TaNb2Bi3 in Cm by DFT-PBE -> volumetric mass density 11.81 g/cm^3, nearest-neighbor distance averaged over all atoms 2.888 Å, unit-cell edge length a 13.12 Å, b-axis lattice constant 3.844 Å, c-axis lattice parameter 11.59 Å, angle β between the conventional lattice vectors a and c 107.1 deg
CuGeAl2Te5 in P3m1 by rev-vdW-DF2 -> V/N 25.4 Å^3/atom
Cd8S5Se3 in Pm, +1% uniaxial strain along [001] by mBJ -> theoretical band-gap energy 2.31 eV
orthorhombic dicalcium silicide by DFT-PBEsol -> frequency of the lowest Γ-point optical mode (negative values denote imaginary frequencies) 94.73 cm-1
orthorhombic barium iron niobate in #38 by CHGNet 0.3.0 (machine-learned potential) -> shear modulus (VRH average) 55.29 GPa, Young's modulus (Voigt–Reuss–Hill average) 143.5 GPa, ν$_{H}$ 0.298, polycrystalline P-wave velocity 5.592 km s⁻¹, transverse acoustic velocity v$_{T}$ in polycrystalline form 3.002 km s⁻¹, Debye temperature derived from elastic moduli 413.5 K
hexagonal boron phosphide in #187 by GFN1-xTB (tight binding) -> V/N 11.0 Å^3/atom; vs experiment: BP (F-43m): volume 11.68 Å³/atom (diffraction)
GaAl5Sb6 in P3m1 by HSE06@PBE -> theoretical minimum vertical band gap 1.268 eV
trigonal Pd$_{3}$CoSe$_{2}$Te$_{2}$ in #156, +2.4% biaxial strain in the (0001) plane by DFT-PBEsol -> density of states within about 0.2 eV of the Fermi energy 0.768 states/eV per atom
trigonal WMoS$_{2}$Se$_{2}$ in #156, +3.6% shear strain between [11-20] and [0001] by PBE+D3(BJ) -> nearest-neighbor distance averaged over all atoms 2.455 Å, shortest W–neighbor distance in the first coordination shell 2.410 Å, maximum first-shell bond length around tungsten 2.532 Å
1T-HfSe2 in P-3m1 by r2SCAN+rVV10 -> V/N 25.2 Å^3/atom
tetragonal Pb$_{4}$SnSe$_{5}$ in #139, +2.4% biaxial strain in the (001) plane by DFT-PBEsol -> unit-cell edge length a 4.395 Å, c-axis lattice parameter 30.27 Å, volumetric mass density 7.626 g/cm^3, nearest-neighbor distance averaged over all atoms 3.010 Å, shortest Sn–neighbor distance in the first coordination shell 2.974 Å, maximum first-shell bond length around tin 3.108 Å
Nb4C3Al in P63/mmc by DFT-PBEsol -> density of states within about 0.4 eV of the Fermi energy 0.286 states/eV per atom
monoclinic Zr$_{2}$CN in #6 by DFT-PBEsol -> density of states within about 0.4 eV of the Fermi energy 0.353 states/eV per atom
orthorhombic SnGeSe$_{2}$ in #31 by rev-vdW-DF2 -> enthalpy of formation -0.35 eV atom⁻¹
tetragonal Sr$_{2}$Ti$_{2}$Sb$_{2}$OF$_{2}$ in #139 by DFT (r2SCAN) -> theoretical band-gap energy 0.00 eV
hexagonal In$_{2}$Si$_{3}$O$_{9}$ in #193 by DFT (LDA) -> enthalpy of formation -2.65 eV atom⁻¹